First-principles data

ordered In0.5Ga0.5N in P-4m2, tetragonal | B3LYP | computed band-gap energy: 1.70 eV; vs lab value: In0.5Ga0.5N (alloy, wurtzite, P63mc): band gap 1.75 eV (film, 295 K, optical absorption)